Computed values

According to DFT (r2SCAN), monoclinic NbRh in P2/m, No. 10 (P = 6 GPa) has a lattice constant a of 4.825 Å, a lattice constant b of 2.815 Å, a lattice constant c of 6.959 Å, a density of 10.63 g/cm³, a mean distance to the nearest neighbour of 2.720 Å and a shortest distance from Rh to its first shell of neighbours of 2.712 Å.
At the DFT (r2SCAN) level, orthorhombic SnS$_2$ in Pna2$_1$, No. 33 shows a lattice constant a of 6.483 Å, a lattice constant b of 8.341 Å, a lattice constant c of 6.328 Å, a density of 3.549 g/cm³, a mean distance to the nearest neighbour of 2.405 Å and a mean distance from Sn to its 4 nearest neighbours of 2.411 Å. When SnS2 (P-3m1) is measured, the density is 4.5 g/cm³ (288 to 298 K).
According to hybrid DFT (HSE06), tetragonal Cu$_2$ZnBr$_4$ in P$\bar{4}$2m, No. 111 (P = 1.5 GPa) has a lattice constant a of 5.640 Å, a lattice constant c of 5.486 Å, a density of 4.873 g/cm³, a mean distance to the nearest neighbour of 2.432 Å, a shortest distance from Br to its first shell of neighbours of 2.424 Å and a longest distance from Br to its first shell of neighbours of 2.453 Å.
According to hybrid DFT (HSE06), monoclinic CuInW$_2$O$_8$ in C2/c, No. 15 has a lattice constant a of 9.699 Å, a lattice constant b of 11.80 Å, a lattice constant c of 4.966 Å, a density of 7.879 g/cm³, a mean distance to the nearest neighbour of 1.875 Å and a β of the conventional cell of 91.11 °. In the lab, it shows a = 9.658, b = 11.65, c = 4.986 Å (X-ray diffraction, on the paper's own axes).
According to DFT (r2SCAN), D022 TaNi$_3$ in I4/mmm, No. 139 has a lattice constant a of 3.599 Å, a lattice constant c of 7.414 Å, a density of 12.35 g/cm³, a mean distance to the nearest neighbour of 2.545 Å, a shortest distance from Ta to its first shell of neighbours of 2.545 Å and a longest distance from Ta to its first shell of neighbours of 2.583 Å. As measured, it has a = 3.627, c = 7.455 Å (diffraction).
At the DFT (r2SCAN) level, rhombohedral Pt$_3$Cu$_2$ in R$\bar{3}$m, No. 166 (P = 12 GPa) shows a lattice constant a of 2.680 Å, a lattice constant c of 32.15 Å, a density of 17.75 g/cm³, a mean distance to the nearest neighbour of 2.590 Å, a shortest distance from Cu to its first shell of neighbours of 2.587 Å and a longest distance from Cu to its first shell of neighbours of 2.680 Å.
At the DFT (r2SCAN) level, Ba2InO3F in P4/nmm (-2% biaxial strain in the (001) plane) shows a lattice constant a of 4.094 Å, a lattice constant c of 14.20 Å, a density of 6.369 g/cm³, a mean distance to the nearest neighbour of 2.339 Å, a shortest distance from F to its first shell of neighbours of 2.720 Å and a longest distance from F to its first shell of neighbours of 3.152 Å.
According to DFT-PBEsol, orthorhombic ErWO$_4$ in Cmmm, No. 65 (remark: doubtful) has a lattice constant a of 6.834 Å, a lattice constant b of 6.994 Å and a lattice constant c of 3.226 Å.
According to DFT (r2SCAN), trigonal CdZn$_3$Se$_3$Te in P3m1, No. 156 (uniaxially strained by -0.75% along [11$\bar{2}$0]) has a lattice constant a of 4.139 Å, a lattice constant c of 13.83 Å, a density of 5.478 g/cm³, a mean distance to the nearest neighbour of 2.512 Å, a shortest distance from Cd to its first shell of neighbours of 2.627 Å and a longest distance from Cd to its first shell of neighbours of 2.741 Å.
According to DFT (r2SCAN), orthorhombic YAuCuIn in Imm2, No. 44 has a lattice constant a of 4.798 Å, a lattice constant b of 4.810 Å, a lattice constant c of 6.785 Å, a density of 9.844 g/cm³, a mean distance to the nearest neighbour of 2.934 Å and a mean distance from Au to its 8 nearest neighbours of 2.941 Å.
At the hybrid DFT (HSE06) level, trigonal BaLuO$_6$I in P312, No. 149 (biaxial ε$_∥$ = +1%, (0001) plane) shows a lattice constant a of 5.607 Å, a lattice constant c of 5.525 Å, a density of 5.908 g/cm³, a mean distance to the nearest neighbour of 2.015 Å, a shortest distance from O to its first shell of neighbours of 1.881 Å and a longest distance from O to its first shell of neighbours of 1.881 Å.
According to r2SCAN+D3(BJ), trigonal InGeTe$_3$ in P$\bar{3}$1m, No. 162 has a lattice constant a of 7.144 Å, a lattice constant c of 7.227 Å, a density of 5.928 g/cm³, a mean distance to the nearest neighbour of 2.628 Å and a mean distance from Ge to its 4 nearest neighbours of 2.532 Å.